{"compound": "rhombohedral Ti₄FeC₂N₃", "space_group": "R3m, No. 160", "method": "r²SCAN", "near-Fermi-level density of states (DOS, window half-width ≈ 0.2 eV) [states/eV per atom]": 0.183}
{"compound": "Sr2Sb2O7", "space_group": "Cmcm", "method": "r²SCAN", "volumetric mass density [g/cm3]": 5.707, "mean NN distance [Å]": 2.050, "cell length a [Å]": 3.957, "lattice parameter b [Å]": 27.45, "c lattice constant [Å]": 5.688, "average nearest-neighbor distance at the 6-coordinate Sb site [Å]": 1.996}
{"compound": "monoclinic Ge₃Hg₃Se₅Te", "space_group": "C2/m, No. 12", "method": "GGA-PBEsol", "near-Fermi-level density of states (DOS, window half-width ≈ 0.4 eV) [states/eV per atom]": 0.280}
{"compound": "tetragonal FeAgCu₂", "space_group": "I-4m2, No. 119", "method": "MACE-MPA-0 (machine-learned potential)", "formation energy per atom [eV/atom]": 0.28}
{"compound": "orthorhombic InGa₄P₂As₃", "space_group": "Imm2, No. 44", "method": "SG4", "calculated lowest direct bandgap [eV]": 0.462}
{"compound": "tetragonal Ta₄BC", "space_group": "P4/mbm, No. 127", "method": "SG4", "average volume per atom [Å^3/atom]": 13.1}
{"compound": "rhombohedral SrPdP₂O₆", "space_group": "R3, No. 146", "method": "HSE", "calculated Eg [eV]": 2.51}
{"compound": "monoclinic LaPdAl", "space_group": "C2/m, No. 12", "method": "r²SCAN+rVV10", "near-Fermi-level density of states (DOS, window half-width ≈ 0.2 eV) [states/eV per atom]": 0.477}
{"compound": "VNi", "space_group": "P4/mmm", "system": "+0.5% uniaxial strain along [001]", "method": "MACE-MPA-0 (machine-learned potential)", "elastic strain energy [meV per atom]": 0.243, "uniaxial stress (tension positive) [GPa]": 1.283}
{"compound": "tetragonal Y₂Ni₃ZnGe₄", "space_group": "P-4m2, No. 115", "system": "at 4 GPa", "method": "HSE", "near-Fermi-level density of states (DOS, window half-width ≈ 0.2 eV) [states/eV per atom]": 0.260}
{"compound": "Fe3Ge", "space_group": "Fm-3m", "system": "+0.5% uniaxial strain along [111]", "method": "GGA-PBEsol", "average volume per atom [Å^3/atom]": 11.2, "measured": "unstrained Fe3Ge (P63/mmc): volume 12.21 Å³/atom (diffraction)"}
{"compound": "La4Pb2O", "space_group": "I4/mmm", "system": "on the lattice of La4Sn2O", "method": "GGA-PBEsol", "remark": "doubtful: the average over energy may be far from the value at the Fermi level itself, and can even change the other way", "near-Fermi-level density of states (DOS, window half-width ≈ 0.2 eV) [states/eV per atom]": 1.156}
{"compound": "C12H7NO3", "space_group": "P-1", "system": "at 3 GPa", "method": "HISS", "calculated Eg [eV]": 2.91}
{"compound": "cubic FeIr₃", "space_group": "Pm-3m, No. 221", "system": "+1.6% uniaxial strain along [001]", "method": "WC", "net magnetization [Bohr magnetons per atom]": 0.00}
{"compound": "rhombohedral CaBi₂TiO₆", "space_group": "R3, No. 146", "system": "at 16 GPa", "method": "GGA-PBEsol", "average volume per atom [Å^3/atom]": 12.1}
{"compound": "Co7AuIn4", "space_group": "P-6m2", "method": "AM05", "remark": "doubtful: it includes the strain energy of another functional's geometry", "formation energy per atom [eV/atom]": 0.35}
{"compound": "Co2GaGe", "space_group": "Fm-3m", "method": "PET-OMat-S (machine-learned potential)", "vL (polycrystal) [km/s]": 4.974, "transverse wave speed cT in a polycrystalline solid [km/s]": 2.307, "Debye temperature from elastic wave velocities [K]": 335.9}
{"compound": "SrMnNiGe2", "space_group": "C2", "method": "HSE", "net magnetization [Bohr magnetons per atom]": 0.76}
{"compound": "Ti3Sn", "space_group": "Pm-3m", "system": "+3.38% shear strain between [110] and [001]", "method": "DFT-LDA", "near-Fermi-level density of states (DOS, window half-width ≈ 0.2 eV) [states/eV per atom]": 1.480, "elastic strain energy [meV per atom]": 5.806, "τ_shear [GPa]": 3.223}
{"compound": "tetragonal RbLiCdSe₂", "space_group": "I-4m2, No. 119", "method": "DFT-LDA", "average volume per atom [Å^3/atom]": 24.8}
{"compound": "Fe13Co2", "space_group": "C2/m", "method": "r²SCAN", "net magnetization [Bohr magnetons per atom]": 2.52}
{"compound": "3R-InSe", "system": "-2.4% biaxial strain in the (10-10) plane", "method": "r²SCAN+D3(BJ)", "elastic strain energy [meV per atom]": 6.269, "mean in-plane normal stress in the tension-positive convention [GPa]": -1.459}
{"compound": "ScGaN2", "space_group": "P-3m1", "method": "GGA-PBEsol", "average volume per atom [Å^3/atom]": 10.3}
{"compound": "rhombohedral Au₂SnSb₂", "space_group": "R-3m, No. 166", "system": "+1.5% biaxial strain in the (0001) plane", "method": "r²SCAN", "out-of-plane strain normal to (0001) [%]": -2.141}
{"compound": "MgMnCu2N", "space_group": "P4/mmm", "method": "TPSS", "net magnetization [Bohr magnetons per atom]": 0.00}
{"compound": "tetragonal W₅Mo₄", "space_group": "I4/mmm, No. 139", "method": "GGA-PBEsol", "average volume per atom [Å^3/atom]": 15.6}
{"compound": "cubic KNiCl₃", "space_group": "Pm-3m, No. 221", "method": "GGA-PBEsol", "remark": "not the ground state; doubtful", "near-Fermi-level density of states (DOS, window half-width ≈ 0.2 eV) [states/eV per atom]": 0.303, "arithmetic mean of the Voigt and Reuss shear moduli [GPa]": 27.36, "aggregate Young's modulus Y (VRH) [GPa]": 70.01, "elastic stiffness constant C11 [GPa]": 92.78, "elastic stiffness constant C12 [GPa]": 32.96, "elastic stiffness constant C44 [GPa]": 25.78}
{"compound": "rhombohedral Cd₂HfTiO₆", "space_group": "R3, No. 146", "method": "HSE", "average volume per atom [Å^3/atom]": 12.5}
{"compound": "Li2RaPbSe4", "space_group": "I-42m", "method": "PET-MAD-S 1.6 (machine-learned potential)", "arithmetic mean of the Voigt and Reuss shear moduli [GPa]": 13.81, "aggregate Young's modulus Y (VRH) [GPa]": 35.57, "elastic stiffness constant C11 [GPa]": 50.36, "elastic stiffness constant C12 [GPa]": 22.09, "elastic stiffness constant C13 [GPa]": 18.86, "elastic stiffness constant C33 [GPa]": 35.68}
{"compound": "tetragonal Li₂CdSiSe₄", "space_group": "I-42m, No. 121", "method": "rSCAN", "electron effective mass m* [m_e]": 0.21}
{"compound": "monoclinic IrPTe", "space_group": "P2₁/c, No. 14", "method": "RS-DDH", "calculated Eg [eV]": 0.93}
{"compound": "monoclinic C₇H₁₁NO₄", "space_group": "P2₁, No. 4", "system": "at 4 GPa", "method": "vdW-DF3-opt1", "remark": "doubtful", "electron effective mass m* [m_e]": 4.03}